Simulation summary

The (001) surface plane of F2O4Pb2S (No. 15) (t_film = 12.3 Å) was studied in HSE06 hybrid DFT, where its calculated minimum vertical band gap equals 5.269 eV. Within GAM, the (010) surface plane of Cd2Pb2S3Te (No. 8) (t_film = 6.1 Å) (remark: doubtful: the cells may differ in a second way, such as a distortion that only some of them made, so their differences needn't come from the stated change) is found to have a calculated minimum vertical band gap of 1.997 eV. As2NiSrTi (No. 119) was studied in HSEsol (remark: doubtful), where its calculated minimum vertical band gap equals 0.588 eV. Within HSE06 hybrid DFT, the (010) surface plane of Ba2Bi2O2Te3 (No. 12) (t_film = 8.7 Å) is found to have a calculated minimum vertical band gap of 1.726 eV. Within HISS, a 2D sheet of GaSe2 (No. 2) (1 monolayer) is found to have a calculated minimum vertical band gap of 1.957 eV and a harmonic mean of the directional hole effective masses of 1.657 m_0. The (100) surface plane of Br4CsCu2Li (No. 23) (t_film = 9.8 Å) was studied in HISS+SOC, where its calculated minimum vertical band gap equals 4.660 eV. The (010) surface plane of BiCaNa3Sb2Sr2 (No. 38) (t_film = 13.9 Å) was studied in HISS, where its calculated minimum vertical band gap equals 0.933 eV. Within r2SCAN meta-GGA, the (001) surface of NaAlSe2 (C2/m) (16.9 Å film) is found to have a calculated minimum vertical band gap of 3.251 eV. A 2D sheet of MoPtS6Sn (No. 149) (1 monolayer) was studied in rVV10, where its calculated minimum vertical band gap equals 0.572 eV. H2SSeY2 (No. 164) was studied in HISS, where its calculated minimum vertical band gap equals 3.250 eV. Measurements on GaHO2 (Pnma) find a band gap of 4.9 eV (nanostructure, UV-vis absorption). Within HSE12, the (010) surface plane of alpha-GaHO2 (t_film = 7.4 Å) is found to have a calculated minimum vertical band gap of 4.895 eV. The (11-20) surface plane of BiCsSn (No. 186) (t_film = 9.2 Å) was studied in HSE06 hybrid DFT, where its calculated minimum vertical band gap equals 0.838 eV. Within HISS, the (100) surface plane of BaGe2IrRu (No. 119) (t_film = 8.5 Å) is found to have a calculated minimum vertical band gap of 0.431 eV. Within HSE06 hybrid DFT, the (11-20) surface plane of PRbZn (No. 187) (t_film = 6.1 Å) is found to have a calculated minimum vertical band gap of 1.753 eV. Within HISS+SOC, the (100) surface plane of HfO8SiTi2 (No. 35) (t_film = 9.6 Å) is found to have a calculated minimum vertical band gap of 3.528 eV. The (110) surface plane of magnesium boron nitride (No. 123) (t_film = 8.7 Å) was studied in DFT (PBEsol), where its calculated minimum vertical band gap equals 0.900 eV. Within r2SCAN meta-GGA, a 2D sheet of Br2SeSr2 (No. 166) (3L) is found to have a calculated minimum vertical band gap of 4.321 eV. Within HSE06 hybrid DFT, the (10-10) surface plane of BrCa2H3 (No. 164) (t_film = 10.0 Å) is found to have a calculated minimum vertical band gap of 2.659 eV. Within DFT (PBEsol), the (010) surface plane of BaMg2S3 (No. 71) (t_film = 10.3 Å) is found to have a calculated minimum vertical band gap of 1.943 eV. SrMgBiI (R-3m) was studied in HISS, where its calculated minimum vertical band gap equals 2.282 eV. Within DFT (PBEsol), the (001) surface plane of BrHIn (No. 12) (t_film = 17.9 Å) is found to have a calculated minimum vertical band gap of 2.248 eV. The (100) surface of CdZn4Se4Te (Imm2) (8.2 Å film) was studied in HSEsol, where its calculated minimum vertical band gap equals 2.365 eV. Within r²SCAN+D3(BJ), the (10-10) surface plane of AlAs6In5 (No. 157) (t_film = 6.4 Å) is found to have a calculated minimum vertical band gap of 1.557 eV. Within DFT (PBEsol), the (010) surface plane of MgSe4V2 (No. 12) (t_film = 6.8 Å) is found to have a calculated minimum vertical band gap of 0.265 eV. Within HISS, BiCuO3 (No. 62) (remark: doubtful) is found to have a calculated minimum vertical band gap of 0.601 eV. Within PBEsol+D3(BJ), a sheet of H4Al2Si2O9 (P1) (2 layers) is found to have a calculated minimum vertical band gap of 2.042 eV. Within HSEsol, PtSe6Sn2 (No. 162) is found to have a calculated minimum vertical band gap of 1.663 eV. Within HSEsol, the (010) surface plane of AuCdCs2O (No. 11) (t_film = 9.7 Å) is found to have a calculated minimum vertical band gap of 0.841 eV. Within HSE06 hybrid DFT, the (001) surface of Sr2OPo (P4/nmm) (9.5 Å film) is found to have a calculated minimum vertical band gap of 2.836 eV. Within HISS, S4SnZr (No. 11) is found to have a calculated minimum vertical band gap of 2.669 eV and a harmonic mean of the directional hole effective masses of 0.964 m_0. The (001) surface of SnGe3 (Cmcm) (6.3 Å film, hydrogen-capped) was studied in HSE06 hybrid DFT, where its calculated minimum vertical band gap equals 1.994 eV. Tl2GeF6 (Fm-3m) was studied in DFT (PBEsol), where its calculated minimum vertical band gap equals 4.628 eV.